PbSnO<sub>3</sub> (lead tin oxide) (#148), (11-20)-oriented surface, 5.5 Å thick film
functional: hybrid DFT (HSE06)
theoretical band gap: 4.06 eV
experiment: bulk PbSnO3 (Fd-3m): band gap 2.8 eV (powder, UV-vis diffuse reflectance)

Ir<sub>8</sub>Mg<sub>5</sub>CdSi<sub>2</sub> (iridium magnesium cadmium silicide) (#38)
functional: HSE12s
theoretical band gap: 0.00 eV

Zr-Ti-Fe compound ZrTi<sub>2</sub>Fe<sub>3</sub> (#123)
functional: hybrid DFT (HSE06)
theoretical band gap: 0.00 eV

ScHfTaO<sub>6</sub> (scandium hafnium tantalum oxide) (#102), (100)-oriented surface, 9.6 Å thick film
functional: HSEsol
theoretical band gap: 5.26 eV